| Compound | Symmetry | Case | Method | Remark | Result | lab value |
|---|---|---|---|---|---|---|
| cubic LaPdBi | F-43m | - | HSE06 | - | calculated minimum direct energy gap 0.85 eV | - |
| monoclinic Sr2VO(PO4)2 | Cc | - | r2SCAN+U | - | bulk modulus K 106 GPa | - |
| orthorhombic LaBiSe3 | Cmcm | - | AMSET without the carriers' screening of phonons (r2SCAN's bands fitted to HSE06's, with spin-orbit coupling) | - | ratio of POP to total scattering rate for holes in the pristine crystal at T = 900 K 99 %; p-type power factor anisotropy at 900 K (AMSET, best-axis peak over worst-axis value at the same doping) 4.6; (S²σ)_max for hole doping along the highest-PF axis (AMSET, T = 900 K) 12.9 μW/(cm K²); AMSET electrical conductivity at 900 K for a hole concentration of 10¹⁹ cm⁻³ 30 S/cm; AMSET-calculated mobility at 900 K for a hole concentration of 10¹⁹ cm⁻³ 18 cm2/V·s | - |
| cubic CdO2 | Pa-3 | - | PBE0 | - | calculated band gap 3.82 eV | - |
| K2Sn2O3 | I213 | - | HSEsol | - | volume per atom 20.3 Å³ per atom | K2Sn2O3 (R-3m): volume 21.28 Å³/atom (diffraction) |
| orthorhombic Rb3In2Sb2 | Immm | - | r2SCAN+rVV10, for the best-conducting or the mean polarisation | - | interband onset energy (interband ε₂ = 1, best-conducting or average polarisation) 1.35 eV; lowest plasmon excitation energy (polarization-averaged or polarized along the best-conducting direction) 0.53 eV | - |
| Mn3WO6 | R-3 | - | r2SCAN+U | - | wavenumber of the softest optical phonon 75 cm-1 | - |
| magnesium oxide | - | - | r²SCAN | - | total magnetic moment per atom 0.00 μB/atom | - |
| CdAlAsSe | Pca21 | - | r²SCAN | - | highest piezoelectric coupling k² for thickness-longitudinal vibration 0.1 %; highest longitudinal piezoelectric charge constant 2.0 pC/N; maximum longitudinal piezoelectric constant e_33 0.12 C/m²; maximum effective transverse piezoelectric coefficient e31,f 0.17 C/m²; piezoelectric voltage coefficient g_33 along the direction of its maximum 21.4 mV m/N; max. harvester FoM e31,f²/ε 0.3 GPa | - |
| tetragonal AgZn2InS4 | I-4 | - | HSE06 | - | calculated minimum direct energy gap 2.10 eV; calculated E_g^SOC 2.09 eV | Ag0.5In0.5ZnS2 (alloy): optical gap 1.95 eV (solid solution of ZnS and AgInS2) |
| tetragonal Cd2SnSe4 | I-4 | (103) face | r2SCAN+rVV10 | may be polar | surface energy γ 0.63 J m-2 | - |
| tetragonal YAu8Al4 | I4/mmm | - | r²SCAN | - | volume per atom 17.6 Å³ per atom | - |
| cubic Hg6Sb5Br7 | Pa-3 | - | HSE06 | - | calculated minimum direct energy gap 1.98 eV | - |
| cubic Rb2HgAsBr6 | Fm-3m | - | r2SCAN+rVV10 | - | spin polarization of the current (negative for minority spin) 0.00 %; root mean square Fermi velocity 7.40 10⁵ m/s; minimum plasma energy ħω_p over all directions 2.81 eV; ρλ figure of merit 47.4 10⁻¹⁶ Ω m²; resistivity times electron mean free path along the axis where the product is smallest 47.4 10⁻¹⁶ Ω m²; ρ_0λ along the worst transport axis 47.4 10⁻¹⁶ Ω m² | - |
| wurtzite-derived Mg2SbN3 | - | gap: HSE06, wavelength: 775, thickness: 500 | r²SCAN | - | calculated Kane parameter E_p for the transition across the lowest direct bandgap 3.08 eV | - |
| Y3ThAs4 | Cmmm | - | the Boltzmann equation for a metal (on r2SCAN's electron-phonon coupling, with PBEsol's spin-orbit correction) | - | conduction-electron mean free path at 300 K calculated with r2SCAN plus any correction for spin-orbit interaction 15.6 nm; r2SCAN electron-phonon resistivity at 300 K, SOC-corrected where applicable 17.77 μΩ cm; electrical resistivity of a square nanowire 8 nm wide at 300 K (r2SCAN, with any SOC correction) 38.2 μΩ cm; Drude transport lifetime τ_tr at T = 300 K 19.9 fs; resistivity along the most resistive direction divided by that along the least resistive (r²SCAN, any spin-orbit correction included) 1.06; electrical resistivity due to phonon scattering at 300 K in the direction of highest conductivity (r²SCAN plus any spin-orbit coupling correction) 17.15 μΩ cm | - |
| tetragonal HgCd3Te4 | I-42m | - | r2SCAN+rVV10 | - | κ_L along the highest-κ direction at 300 K (r2SCAN, BTE) 1.24 W m⁻¹ K⁻¹ | - |
| orthorhombic Y3Ge5 | - | - | isotropic Eliashberg theory in r2SCAN | - | isotropic Eliashberg T_c 4.9 K | - |
| orthorhombic Pr2Ga | Pnma | - | rev-vdW-DF2 | - | ΔE_f -0.40 eV per atom | - |
| BaZnO2 | P3121 | - | r²SCAN | - | density ρ 5.80 g/cc; energy above the convex hull of competing phases -11 meV per atom; cohesive energy E_c 4.56 eV per atom | - |
| Ca2GeS4 | Pnma | (121) surface | r²SCAN | - | surface energy γ 0.56 J m-2 | - |
| tetragonal Y4BiTe3 | I4/mmm | - | r2SCAN+D4 | - | density ρ 6.65 g/cc; energy above the convex hull of competing phases 18 meV per atom; electronic density of states at the Fermi level N(E_F) 0.52 per eV per atom | - |
| orthorhombic Sr2PtZn3 | Fmmm | - | r²SCAN | - | ΔE_f -0.49 eV per atom | - |
| monoclinic Pr2CuFeO6 | P2_1/c | - | r2SCAN+U | 4f levels left out | calculated band gap 0.63 eV | - |